First-principles data

scheelite hafnium germanate; GW (G₀W₀@PBEsol); computed largest spacing between adjacent energy levels near the Fermi level: 6.326 eV; computed E_LUMO − E_HOMO: 6.326 eV
Ag3MnP2O8 (space group P-1, #2), neutral silver monovacancy (5-fold site), supercell of 42 atoms; DFT-PBEsol; computed largest spacing between adjacent energy levels near the Fermi level: 0.545 eV; computed E_LUMO − E_HOMO: 0.545 eV
Y2Sc3AlN6 (space group C2, #5), cadmium substitutional on scandium (site 2 of 3), 1 of 9 replaced; DFT-PBEsol; computed largest spacing between adjacent energy levels near the Fermi level: 0.711 eV; computed E_LUMO − E_HOMO: 0.000 eV
Li2CrO4 (space group R-3); DFT-HSE06; computed largest spacing between adjacent energy levels near the Fermi level: 4.551 eV; computed E_LUMO − E_HOMO: 4.551 eV
Ba2ZnO3 (space group C2/c, #15), carbon substitutional on oxygen (site 1 of 4), 1 of 12 replaced; DFT-r2SCAN (remark: doubtful); computed largest spacing between adjacent energy levels near the Fermi level: 1.091 eV
RaCdSbF (space group P4/nmm, #129), neutral antimony-on-cadmium antisite, supercell of 32 atoms; TASK; computed largest spacing between adjacent energy levels near the Fermi level: 0.465 eV; computed E_LUMO − E_HOMO: 0.000 eV
layered hexagonal MgMoN2; DFT-HSE06; computed largest spacing between adjacent energy levels near the Fermi level: 1.258 eV; computed E_LUMO − E_HOMO: 1.258 eV
B5N3P2 (space group Imm2, #44), neutral boron-on-phosphorus antisite, supercell of 70 atoms; GFN1-xTB (tight binding) (remark: doubtful: the cell isn't fully relaxed); computed largest spacing between adjacent energy levels near the Fermi level: 1.598 eV; computed E_LUMO − E_HOMO: 0.000 eV
KBaSb (space group P63/mmc, #194), calcium substitutional on barium, 1 of 12 replaced; DFT-r2SCAN; computed largest spacing between adjacent energy levels near the Fermi level: 0.693 eV; computed E_LUMO − E_HOMO: 0.693 eV
ZrSnSe4, neutral Se vacancy (site 2 of 3) in a sheet, 36-atom cell; DFT-PBEsol; computed largest spacing between adjacent energy levels near the Fermi level: 0.306 eV; computed E_LUMO − E_HOMO: 0.306 eV
AuSbS2 (space group P-1, #2); HSE06+D3; computed largest spacing between adjacent energy levels near the Fermi level: 1.934 eV; computed E_LUMO − E_HOMO: 1.934 eV
InGa5AlSb7 (space group Cm, #8), tin substitutional on antimony (site 4 of 7), 1 of 21 replaced; DFT-HSE06; computed largest spacing between adjacent energy levels near the Fermi level: 0.503 eV; computed E_LUMO − E_HOMO: 0.000 eV
Mg2PbMnO6 (space group R3, #146); DFT-r2SCAN; computed largest spacing between adjacent energy levels near the Fermi level: 1.812 eV; computed E_LUMO − E_HOMO: 1.812 eV
La2YScO6 (space group Pm, #6), neutral lanthanum monovacancy (site 2 of 2), supercell of 30 atoms; MS-PBEl; computed largest spacing between adjacent energy levels near the Fermi level: 3.118 eV; computed E_LUMO − E_HOMO: 1.105 eV
MgCd2Zn3O6 (space group Pm), neutral H interstitial, 24-atom cell; DFT-HSE06; computed largest spacing between adjacent energy levels near the Fermi level: 1.391 eV; computed E_LUMO − E_HOMO: 0.000 eV
K2MgSnTe4 (space group I-42m, #121); WC; computed largest spacing between adjacent energy levels near the Fermi level: 0.904 eV; computed E_LUMO − E_HOMO: 0.904 eV
gallium selenide (GaSe) (space group P-6m2, #187), titanium substitutional on gallium (site 1 of 2), 1 of 16 replaced; DD-r2SCANH (remark: doubtful: the run may have ended in a false, metastable or unconverged electronic or spin state); computed largest spacing between adjacent energy levels near the Fermi level: 0.728 eV; computed E_LUMO − E_HOMO: 0.000 eV; vs experimental value: undoped GaSe (P-6m2): band gap 2.0 eV (300 K)
silver tetracyanoborate (AgBC4N4) (space group P-43m, #215), lutetium substitutional on silver, 1 of 4 replaced; DD-PBE0; computed largest spacing between adjacent energy levels near the Fermi level: 5.666 eV; computed E_LUMO − E_HOMO: 2.055 eV; net magnetic moment of the simulation cell (spin only): 2 μ_B
IrPTe (space group P21/c); DFT-PBEsol; computed largest spacing between adjacent energy levels near the Fermi level: 0.662 eV; computed E_LUMO − E_HOMO: 0.662 eV
Ge5Si (space group P-6m2, #187), gallium substitutional on silicon, 1 of 8 replaced; DFT-HSE06; computed largest spacing between adjacent energy levels near the Fermi level: 0.429 eV; computed E_LUMO − E_HOMO: 0.000 eV
CsNaPbF6 (space group P312, #149), indium substitutional on lead, doped with 25% indium; TPSSh; computed largest spacing between adjacent energy levels near the Fermi level: 4.445 eV; computed E_LUMO − E_HOMO: 0.379 eV; net magnetic moment of the simulation cell (spin only): 1 μ_B; maximum atom-resolved spin moment: 0.212 μ_B
BaSr5O6 (space group C2/m, #12), sulfur substitutional on oxygen (site 1 of 2), 1 of 18 replaced; DSH; computed largest spacing between adjacent energy levels near the Fermi level: 5.328 eV; computed E_LUMO − E_HOMO: 5.328 eV
orthorhombic perovskite scandium aluminate; DFT-PBEsol; computed largest spacing between adjacent energy levels near the Fermi level: 4.682 eV; computed E_LUMO − E_HOMO: 4.682 eV
HgZn3S3Se (space group P3m1, #156); PBEsol+D3(BJ); computed largest spacing between adjacent energy levels near the Fermi level: 0.372 eV; computed E_LUMO − E_HOMO: 0.372 eV
SrB2PtO6 (space group R-3, #148), germanium substitutional on boron, doped with 7.14% germanium; HISS (remark: doubtful: the run may have ended in a false, metastable or unconverged electronic or spin state); computed largest spacing between adjacent energy levels near the Fermi level: 4.004 eV; computed E_LUMO − E_HOMO: 0.000 eV
cubic NaO3Cl, strontium substitutional on sodium, 1 of 8 replaced; HISS; computed largest spacing between adjacent energy levels near the Fermi level: 6.514 eV; computed E_LUMO − E_HOMO: 0.082 eV; net magnetic moment of the simulation cell (spin only): 1 μ_B; maximum atom-resolved spin moment: 0.075 μ_B
Ga7P4As3 (space group Cm, #8), germanium substitutional on arsenic (site 2 of 3), 1 of 9 replaced; DFT-HSE06 (remark: doubtful); computed largest spacing between adjacent energy levels near the Fermi level: 1.550 eV
calcite-type ytterbium borate, neutral boron monovacancy, supercell of 40 atoms; DD-PBE0 (remark: 4f levels left out; 4f moments left out); computed largest spacing between adjacent energy levels near the Fermi level: 3.595 eV; computed E_LUMO − E_HOMO: 3.315 eV; net magnetic moment of the simulation cell (spin only): 3 μ_B; maximum atom-resolved spin moment: 0.762 μ_B
K3NaAg2As2 (space group Pm); SOGGA; computed largest spacing between adjacent energy levels near the Fermi level: 0.826 eV; computed E_LUMO − E_HOMO: 0.826 eV
CaCu3O4 (space group Cmmm, #65), sulfur substitutional on oxygen, doped with 12.5% sulfur; DFT-HSE06 (remark: doubtful: a hybrid seldom loses a moment, so this one has probably kept a false state from its start); computed largest spacing between adjacent energy levels near the Fermi level: 1.839 eV; computed E_LUMO − E_HOMO: 1.839 eV; net magnetic moment of the simulation cell (spin only): 0.000 μ_B; maximum atom-resolved spin moment: 0.672 μ_B
TbAl3B4O12 (space group R32); mBEEF; computed largest spacing between adjacent energy levels near the Fermi level: 1.324 eV; computed E_LUMO − E_HOMO: 1.202 eV
Mg3Cd3S5Te (space group Cm, #8), arsenic substitutional on sulfur (site 3 of 5), 1 of 15 replaced; DFT (LDA); computed largest spacing between adjacent energy levels near the Fermi level: 0.888 eV; computed E_LUMO − E_HOMO: 0.000 eV